DFT results

Crystal & Space group & System & Functional & Remark & Computed band-gap energy [eV] & measured \\
\hline
WGe2 & Fddd & on the lattice of TiGe2 & PBEsol & - & 0.00 & - \\
TiW3S7Se & P3m1 & - & GFN1-xTB (tight binding) & doubtful: it relaxed to a cell whose proportions differ from the given one's by over 8% & 0.00 & - \\
MgTa2S4 & Pnnm & - & LDA & - & 0.40 & - \\
ScGeNO2 & Imma & - & M05 & - & 3.49 & - \\
Ti4SnSiC2 & P-6m2 & uniaxially strained by +0.5% along [11-20] & r²SCAN+D3(BJ)-ATM & - & 0.00 & - \\
C6H9N3Te2 & P21 & - & HSE06+D3 & - & 1.97 & - \\
Hg2SSe & R3m & R3m configuration, 38% heteroatomic pairs & SOGGA & - & 0.00 & - \\
MgTiCdGa & Pmmm & ε_biax = -1.5% in the (010) plane & LDA & - & 0.00 & - \\
EuAu & Cmcm & - & r2SCAN & - & 0.00 & - \\
Ti5Mo2 & I4/mmm & - & HISS & - & 0.00 & - \\
SnPb2Si13 & P-42m & -1.2% biaxial strain in the (001) plane & HSE06 & - & 0.17 & - \\
Mo2WSe6 & C2/m & - & HSE06 & - & 0.00 & - \\
Ti3Cu & Pm-3m & +1% biaxial strain in (110), no Poisson relaxation & PBEsol & - & 0.00 & - \\
Ge2PN3 & P21 & - & GW (G₀W₀@HSE06) & - & 2.00 & - \\
CrV2WN4 & P-6m2 & P-6m2 order with 18% unlike pairs & SCAN & - & 0.00 & - \\
MgCd2Te3 & Cm & Cm order & MN12-SX & - & 1.98 & - \\
Ti4CoAl3 & Cm & ε_biax = -0.5% in the (001) plane & SOGGA11 & - & 0.00 & - \\
C18H18Cl2N2O2 & P-1 & -2% biaxial strain in the (010) plane & B3PW91 & - & 4.26 & - \\
Ag2LaYS4 & I-4m2 & - & DD-r²SCANH & - & 1.51 & - \\
tantalum monophosphide & I4_1md & uniaxially strained by +1% along [001] & HSE06 & - & 0.00 & unstrained TaP (I41md): band gap 0 eV (metallic, no gap) \\
Sc2InS & P6_3/mmc & - & sX-LDA & - & 0.00 & - \\
Sr5N2Se2 & C2/m & -1.5% biaxial strain in the (001) plane & HSE06 & - & 1.56 & - \\
InGa3Sb2As2 & P3m1 & - & HSE06 & - & 0.00 & - \\
Y5S7 & C2/m & - & vdW-DF-cx & - & 0.00 & - \\
CdZr2Mo & P4/mmm & - & WC & - & 0.00 & - \\
InBN2 & P-6m2 & constrained to the GaBN2 lattice & HSE06 & - & 0.00 & - \\
tetragonal YC2 & I4/mmm & +2% uniaxial strain along [110] & HSE06 & - & 0.00 & unstrained YC2 (CaC2 type (C11a), body-centred tetragonal, I4/mmm): band gap 0 eV (a metal, no gap) \\
MgZn4S3Te2 & R3m & - & PBEsol & - & 0.21 & - \\
MgHg4Zn3S8 & P3m1 & - & LDA & - & 0.26 & - \\
caesium lead triiodide & Cmcm & ε_biax = -0.8% in the (001) plane & LDA & - & 2.25 & - \\
Sb2STe2 & P2/m & - & B3PW91 & - & 0.89 & - \\
CdHg3S2TeSe & Imm2 & Imm2 configuration, 50% heteroatomic pairs & sX-LDA & - & 0.00 & - \\